Computed values

1. KNa2AsO4 (space group #121): DFT (PBEsol) (remark: without LO-TO splitting) highest zone-center phonon 770 cm⁻¹
2. Li2SrGa2 (space group #139): DFT (PBE) volume 22.7 Å³ per atom
3. PtBi2 (space group P31m), +2.4% biaxial strain in the (0001) plane, other dimensions held: DFT (PBEsol) density of states within about 0.2 eV of the Fermi level 0.458 states/eV per atom
4. AlSb (space group F-43m), +1.6% biaxial strain in the (001) plane, other dimensions held: DFT (PBE) (remark: doubtful: it includes the strain energy of another functional's geometry) energy relative to the unstrained cell -4.267 meV/atom
5. AgAlHf2O6 (space group #123): SCAN (remark: doubtful) density of states within about 0.2 eV of the Fermi level 0.106 states/eV per atom
6. ZnMnTe2 (space group #8): WC largest spin moment on one atom 3.955 μB
7. wurtzite CdSe: DFT (PBE) calculated smallest direct gap 0.533 eV; vs measured: band gap = 1.75 eV (wurtzite, 298 K)
8. ordered Zr0.5Ti0.5N (space group #123), +0.5% biaxial strain in the (110) plane: SevenNet-l3i5 (machine-learned potential) volume 11.2 Å³ per atom
9. Ti6VSiC4 (space group P-6m2), +1% biaxial strain in the (10-10) plane: SevenNet-l3i5 (machine-learned potential) energy relative to the unstrained cell 2.354 meV/atom, mean in-plane stress, positive in tension 3.052 GPa
10. Ni2InSb (space group #225): DFT (PBE) volume 16.5 Å³ per atom
11. VWS2Se2 (space group #156): r²SCAN+rVV10 magnetic moment 0.16 μB per atom
12. ordered Sn0.1Si0.4Ge0.5 (space group #82), +1% uniaxial strain along [100]: DFT (PBEsol) electron effective mass 0.26 electron masses
13. ordered Mg0.5Zn0.5Se (space group #156): DFT (PBE) (remark: without LO-TO splitting) highest zone-center phonon 281 cm⁻¹
14. ordered Sn0.25Si0.25Ge0.5 (space group #156), +3.6% uniaxial strain along [1-100], other dimensions held: DFT (PBE) mean distance to the nearest neighbour 2.524 Å, shortest distance from Ge to its first shell of neighbours 2.451 Å, longest distance from Ge to its first shell of neighbours 2.698 Å
15. Ge2Sb2Te5 (space group Cm), +1.5% uniaxial strain along [001]: mBJ calculated band gap 0.00 eV; vs measured: Ge2Sb2Te5 (hexagonal): optical gap = 0.5 eV (degenerate p-type, Burstein-Moss shifted)
16. h-BaTiO3, +2% uniaxial strain along [0001], other dimensions held: r2SCAN meta-GGA calculated band gap 2.22 eV; vs measured: unstrained BaTiO3 (perovskite, P4mm): band gap = 3.3 eV (approximate)
17. Pr3Fe3Zn8Ga (space group #221): DFT (PBE) formation energy -0.12 eV per atom
18. ordered Pt2Ge0.5Si0.5 (space group #187): r2SCAN meta-GGA density of states within about 0.2 eV of the Fermi level 0.395 states/eV per atom
19. ordered In0.5Ga0.5N (space group #156), +3% shear strain between [11-20] and [1-100]: GFN1-xTB (tight binding) energy relative to the unstrained cell 1.533 meV/atom, shear stress 1.163 GPa
20. Ru3Cu3Al2 (space group #166), on the lattice of Ag3Cu3Al2: DFT (PBEsol) density of states within about 0.2 eV of the Fermi level 0.878 states/eV per atom
21. Ga3AlN2P2 (space group Cmm2): DFT (PBEsol) formation energy -0.39 eV per atom
22. SrLuAl4Ge4 (space group #10): WC density of states within about 0.2 eV of the Fermi level 0.209 states/eV per atom
23. LiFeP2O7 (space group P21): DFT (PBEsol) (remark: not the ground state) largest spin moment on one atom 3.986 μB; vs measured: ordered moment = 4.6 μB (for Fe, at 1.5 K)
24. NbSe2 (space group #194): PBE+D3(BJ) density of states within about 0.2 eV of the Fermi level 0.918 states/eV per atom, Drude plasma energy (mean over directions) 2.996 eV, Drude plasma energy (in the basal plane) 3.291 eV, Drude plasma energy (along c) 2.293 eV, resistivity times mean free path, ρλ (mean over directions) 15.95 10⁻¹⁶ Ω m², resistivity times mean free path, ρλ (in the basal plane) 12.18 10⁻¹⁶ Ω m²; vs measured: plasma energy = 1.21 eV (along c, conductivity sum rule to 8), plasma energy = 2.71 eV (in the basal plane, from the integrated optical conductivity, on a single crystal)